RbCsI2O6 (Pm)
functional: SevenNet-0 (machine-learned potential)
shear modulus (VRH average): 10.09 GPa
Hill-averaged Young's modulus: 25.47 GPa
Voigt-Reuss-Hill Poisson ratio ν_VRH: 0.262
longitudinal sound velocity v_l (polycrystalline): 2.631 km s⁻¹
shear sound speed (polycrystalline): 1.493 km s⁻¹
elastic Debye temperature θ_D: 179.6 K

FeIrCu2 (P4mm)
functional: GGA-PBEsol
remark: not the ground state
mean atomic volume: 11.9 Å^3/atom

Ti2Cu3 (C2/m)
functional: r²SCAN
E_f: -0.05 eV atom⁻¹
experimental value: Ti2Cu3 (P4/nmm): formation enthalpy -46.8 kJ/mol (calorimetry)

La2NbAsO8 (I-4m2)
functional: GGA-PBEsol
low-frequency dielectric constant: 11.9

BaHfP2O8 (P-3m1), +0.75% biaxial strain in the (0001) plane
functional: revPBE0
theoretical smallest valence-to-conduction band gap at the same k-point: 7.049 eV

MgGeZn2S2O2 (Pmm2)
functional: DFT-LDA
remark: doubtful: the cell and its end members may not have kept one structure
formation energy referenced to the Pmm2 phases of MgGeZn2O4 and MgGeZn2S4: 36.91 meV per atom

TaMoRhPt (Pmmm)
functional: HSE
remark: without LO-TO splitting
highest phonon wavenumber at q = 0 (without LO–TO splitting): 226 1/cm

BiSeBr (bismuth selenobromide) (P2_1/m)
functional: HSE06+D3
lowest optical-branch frequency at the BZ center (negative for an imaginary mode): 31.16 1/cm

SrNiSeO6 (P312)
functional: SG4
remark: without LO-TO splitting
highest phonon wavenumber at q = 0 (without LO–TO splitting): 698 1/cm

Ta2Nb3VC3 (P3m1)
functional: PET-OMAD-S (machine-learned potential)
incompressibility: 206 GPa

Ca2Pd4SiGeSb2 (Amm2)
functional: r²SCAN
remark: without LO-TO splitting
highest phonon wavenumber at q = 0 (without LO–TO splitting): 304 1/cm

Ti4WCo3 (P4/mmm)
functional: GGA-PBEsol
c33: 314.6 GPa
c44: 58.62 GPa
Voigt-Reuss-Hill Poisson ratio ν_VRH: 0.361
longitudinal sound velocity v_l (polycrystalline): 5.669 km s⁻¹
shear sound speed (polycrystalline): 2.646 km s⁻¹
elastic Debye temperature θ_D: 373.5 K

GeSnTeSe (Cm)
functional: DFT-LDA
remark: doubtful: the gap is so narrow that the bands may be inverted
orientationally averaged effective hole mass (harmonic average): 0.195 m_e

RhNiZn2 (P4/mmm)
functional: GGA-PBEsol
lowest optical-branch frequency at the BZ center (negative for an imaginary mode): 82.76 1/cm
phonon contribution to the basal-plane electrical resistivity at room temperature: 4.117 micro-ohm cm
c-axis electron-phonon resistivity at room temperature: 4.501 micro-ohm cm
electron-phonon coupling constant λ: 0.088
electronic mean free path ℓ at room temperature: 33.87 nm

Sr2AuN (R3m)
functional: GW (G₀W₀@r2SCAN)
theoretical energy band gap: 0.98 eV

NaCa2SbO (P4/mmm)
functional: HSE
theoretical energy band gap: 1.38 eV